Simulation summary

[DFT (PBEsol)] In2Sb6Se6Te5S, ultrathin sheet: computed VBM–CBM gap = 0.47 eV
[DFT (PBE)] alpha-zirconium(0001) surface, 12.8 Å thick: computed VBM–CBM gap = 0.00 eV [measured: bulk Zr (P63/mmc): band gap = 0 eV (a metal, no gap)]
[HSE06@PBE] Ag2ClBr [R-3m]: computed VBM–CBM gap = 2.08 eV
[r2SCAN meta-GGA] NiSi2P3, slab model of the (010) surface, thickness: approx. 11 Å, indexing: ordered cell: computed VBM–CBM gap = 0.00 eV
[DFT (PBEsol)] alpha-lead difluoride(010) surface [Pnma], 5.8 Å thick: computed VBM–CBM gap = 4.36 eV [measured: bulk PbF2 (Fm-3m): band gap = 5.84 eV (298 K, reflectance)]
[revPBE] InBi (indium monobismuthide) [P4/nmm]: computed VBM–CBM gap = 0.00 eV
[HSE06 hybrid DFT] Zn2NCl [R3m], ultrathin sheet, number of layers: 1: computed VBM–CBM gap = 1.63 eV [measured: bulk Zn2NCl (Pna21): band gap = 3.21 eV]
[HSE06@PBE] TaNbP2O10 [P4mm]: computed VBM–CBM gap = 5.27 eV
[HSEsol] 1T-stannic selenide, ultrathin sheet, 3-layer slab: computed VBM–CBM gap = 1.25 eV [measured: bulk SnSe2 (P-3m1): optical gap = 1.21 eV (300 K, piezoreflectance)]
[AM05] Ga3As2Sb [Imm2]: computed VBM–CBM gap = 0.00 eV
[PBE+D3(BJ)] SnPbGe2 [R3m], (11-20) surface, 6.7 Å film: computed VBM–CBM gap = 0.00 eV
[revPBE+D3] Ga4Te2SeS, ultrathin sheet: computed VBM–CBM gap = 1.27 eV